DFT results

Q: What does optB88-vdW give for ordered W₀.₅Mo₀.₅S₂ (space group Amm2, orthorhombic)?
A: The V/N is 18.5 A^3/atom.

Task: estimate the LDA result for Y₄Ti₄Pb₃Ge (space group I4mm, tetragonal) (remark: doubtful: it includes the strain energy of another functional's geometry).
Answer: formation enthalpy -0.51 eV per atom

Q: What does sX-LDA give for LiCa₂AgBr₆ (space group R3, rhombohedral) (uniaxial [11̄00] strain of +1.5%)?
A: The calculated band gap Eg is 4.40 eV.

Task: estimate the r2SCAN result for FeSi4 (space group Fmmm).
Answer: a-axis lattice constant 5.260 angstrom, lattice parameter b 5.261 angstrom, unit cell dimension c 10.14 angstrom, volumetric mass density 3.980 g/cm^3, avg. NN distance rNN 2.292 angstrom and mean Fe–neighbor distance (8 nearest neighbors) 2.292 angstrom

Q: What does PBEsol give for Ba2MgReO6 (space group Fm-3m)?
A: The V/N is 13.0 A^3/atom.
Measurements on Ba2MgReO6 (Fm-3m) find a volume of 13.21 Å³/atom (diffraction).

Q: What does HSE06 give for wurtzite indium phosphide (+1.5% shear, axes [112̄0] and [0001]) (remark: without LO-TO splitting)?
A: The maximum zone-center phonon frequency (no LO-TO splitting) is 336 cm-1.
As measured, unstrained InP (zinc blende, F-43m) has a highest zone-centre phonon of 305 cm⁻¹ (single crystal, 300 K, Raman scattering).

Task: estimate the r2SCAN result for AuIrS2 (space group R-3m) (-2% uniaxial strain along [0001]).
Answer: V/N 19.2 A^3/atom

Task: estimate the PBEsol result for TiCo2Pt (space group P4/mmm) (-2.25% biaxial strain in the (001) plane, other dimensions held) (remark: doubtful: the cells may be in different spin or electronic states, so their differences needn't come from the stated change).
Answer: lowest Γ-point phonon frequency excluding acoustic modes (imaginary reported as negative) 169.6 cm-1

Q: What does PET-OMat-S (machine-learned potential) give for Mn₂FeSi (space group Pmmm, orthorhombic)?
A: The VRH shear modulus G is 118.5 GPa, the Young's modulus (Voigt–Reuss–Hill average) is 301.3 GPa, the νH is 0.271, the vL (polycrystal) is 7.166 km s⁻¹, the transverse wave speed cT in a polycrystalline solid is 4.016 km s⁻¹ and the elastic Debye temperature θD is 599.3 K.

Task: estimate the PET-OMat-S (machine-learned potential) result for NaAg2InCl6 (space group R3) (remark: without LO-TO splitting).
Answer: maximum zone-center phonon frequency (no LO-TO splitting) 251 cm-1

Task: estimate the SevenNet-l3i5 (machine-learned potential) result for LiFeSeS (space group I2₁2₁2₁, orthorhombic) (remark: not the ground state).
Answer: lowest Γ-point phonon frequency excluding acoustic modes (imaginary reported as negative) 69.78 cm-1

Task: estimate the PBEsol result for HgZn₃SeTe₃ (space group Amm2, orthorhombic) (remark: without LO-TO splitting).
Answer: maximum zone-center phonon frequency (no LO-TO splitting) 183 cm-1

Q: What does LDA give for Cd2NH (space group R-3m)?
A: The formation enthalpy is 0.47 eV per atom.

Q: What does r2SCAN give for Hf₃CN₂ (space group P3̄m1, trigonal)?
A: The ρλ figure of merit for c-axis transport is 9.393 10⁻¹⁶ Ω m².

Q: What does LDA give for FeCo₄Pd (space group P2/m, monoclinic)?
A: The density of states N(E) averaged over approximately EF ± 0.2 eV is 1.000 states/eV per atom, the near-EF spin polarization is -69.71 % and the largest atomic spin magnetic moment is 2.758 μB.

Q: What does HSE06 give for ZnInGa₃ (space group Cm, monoclinic) (remark: without LO-TO splitting)?
A: The maximum zone-center phonon frequency (no LO-TO splitting) is 222 cm-1.

Q: What does r2SCAN give for K₂BaCdBiSb (space group I2₁2₁2₁, orthorhombic)?
A: The lowest Γ-point phonon frequency excluding acoustic modes (imaginary reported as negative) is 20.67 cm-1.

Q: What does OFR2 give for Cu₃AsS₄ (space group P4̄3m, cubic) (uniaxial [110] strain of -2%)?
A: The density of states N(E) averaged over approximately EF ± 0.2 eV is 0.309 states/eV per atom, the energy relative to the unstrained structure is 2.213 meV per atom and the axial stress under uniaxial loading (tensile positive) is -1.544 GPa.

Task: estimate the r2SCAN result for Sc₂GaAl₃N₆ (space group P3m1, trigonal).
Answer: lowest Γ-point phonon frequency excluding acoustic modes (imaginary reported as negative) 103.9 cm-1, mean phonon thermal conductivity κph at a temperature of 300 K 11.29 W/(m·K), κ_lat ⊥ c at room temperature 12.76 W/(m·K) and Tr(κL)/3 at room temperature with zero isotopic mass variance 11.33 W/(m·K)

Q: What does SevenNet-l3i5 (machine-learned potential) give for Au₂InAlS₂Se₂ (space group C2, monoclinic) (-3% biaxial (010) strain at constant perpendicular cell length)?
A: The energy relative to the unstrained structure is 12.62 meV per atom and the mean in-plane normal stress in the tension-positive convention is -2.810 GPa.

Task: estimate the r2SCAN result for Y₆C₃SeS₂ (space group C2/m, monoclinic).
Answer: Γ-point frequency of the computational cell's topmost phonon branch 472.6 cm-1 and Y₂CS–Y₂CSe mixing energy (R3̄m endmembers as reference) 4.882 meV per atom

Task: estimate the PBEsol+DMFT result for ordered Ta₂W₀.₅Mo₀.₅ (space group P4/mmm, tetragonal).
Answer: long-time d-shell moment in the paramagnet (maximum over sites) 0.079 μB, largest instantaneous d-shell moment m_inst 1.710 μB and quasiparticle mass enhancement 1.019

Q: What does r2SCAN give for HfIrAuSn (space group I4̄m2, tetragonal) (keeping the HfIrRhSn lattice)?
A: The avg. NN distance rNN is 2.828 angstrom and the average distance from the Au site to its 12 nearest neighbors is 2.882 angstrom.

Q: What does optB88-vdW give for Ta₂VB₄ (space group Immm, orthorhombic) (remark: doubtful: it includes the strain energy of another functional's geometry)?
A: The formation enthalpy is -0.72 eV per atom.

Task: estimate the PBEsol result for KNaMg₂Si₄O₁₀F₂ (space group C2/m, monoclinic) (uniaxial [100] strain of -3%).
Answer: V/N 12.0 A^3/atom
In the lab, unstrained KNaMg2Si4O10F2 (C2/m) shows a volume of 12.02 Å³/atom (diffraction).

Q: What does r2SCAN give for SrCa₃Te₂S₂ (space group Cmmm, orthorhombic)?
A: The maximum first-shell Sr–neighbour separation r_max is 3.172 angstrom.

Task: estimate the HSE06 result for Li₂CdSiSe₂Te₂ (space group C2, monoclinic).
Answer: V/N 27.0 A^3/atom

Task: estimate the MN12-L result for Ba2BiTaO6 (space group R-3) (-2% biaxial strain in the (10-10) plane) (remark: doubtful: the cells may differ in a second way, such as a distortion that only some of them made, so their differences needn't come from the stated change).
Answer: calculated minimum vertical band gap 2.794 eV
Experiment gives Ba2BiTaO6 (R-3) a band gap of 3.2 eV (film, 40 nm, optical absorption).

Q: What does PBEsol give for ordered Hf₀.₅Zr₀.₅Si (space group Amm2, orthorhombic) (keeping the HfZrGa₂ lattice)?
A: The bulk resistivity at room temperature is 18.1 micro-ohm cm.

Task: estimate the r²SCAN+D4 result for Rb₂K₃AuO₂Te (space group Pmm2, orthorhombic) (remark: doubtful).
Answer: direction-averaged hole mass mh (harmonic mean) 2.171 m₀

Q: What does PBEsol give for GdMoN₃ (space group Cmcm, orthorhombic)?
A: The bulk elastic modulus is 148 GPa.

Q: What does r2SCAN give for Sn₄Si₃C (space group P3m1, trigonal) (+2.25% biaxial strain parallel to (0001))?
A: The lowest Γ-point phonon frequency excluding acoustic modes (imaginary reported as negative) is 47.14 cm-1.